DFT results

InGaTe$_2$ [I4/mcm], -1.5% uniaxial strain along [100] by DFT-LDA => volume 28 Å³ per atom
CdPbSTe [Pmm2] by r2SCAN0 => volume 30 Å³ per atom
K6Hg3O [C2/m] by HSE => volume 39 Å³ per atom
phosphorus trichloride [P6$_3$], at 0.5 GPa by PET-MAD-S 1.6+D3(BJ) (machine-learned potential) => volume 28 Å³ per atom
InAl$_3$Se$_4$ [P6$_3$mc], at 4.5 GPa by CHGNet 0.3.0+D3(BJ) (machine-learned potential) => volume 22 Å³ per atom
Zr2InAl [P4/mmm], -1% biaxial strain in the (100) plane by r²SCAN => volume 20 Å³ per atom
4H-zinc sulfide by DFT-LDA => volume 19 Å³ per atom [expt.: volume = 19.81 Å³/atom (4-layer polytype, diffraction)]
W3MoS4O4 [Pm], -3% uniaxial strain along [100] by r2SCAN+D3(BJ) => volume 14 Å³ per atom
CaBeZn$_2$S$_4$ [P3m1] by r2SCAN+D3(BJ) => volume 20 Å³ per atom
Ta$_3$Cu$_2$ [I4/mmm] by DFT-LDA => volume 15 Å³ per atom
Hf$_4$N [Cmmm] by GGA-PBEsol => volume 18 Å³ per atom
Ag$_2$AsOF$_5$ [Imm2] by GGA-PBEsol => volume 17 Å³ per atom
NbTi$_2$SiC$_4$ [P3m1] by MACE-MPA-0 (machine-learned potential) => volume 13 Å³ per atom
ZnCd4S2Se3 [R3m] by DFT-LDA => volume 25 Å³ per atom
Ta$_2$CoAl$_3$ [R-3m], +0.5% uniaxial strain along [11-20] by HSE => volume 15 Å³ per atom
TiMg [P4/nmm] by r²SCAN => volume 19 Å³ per atom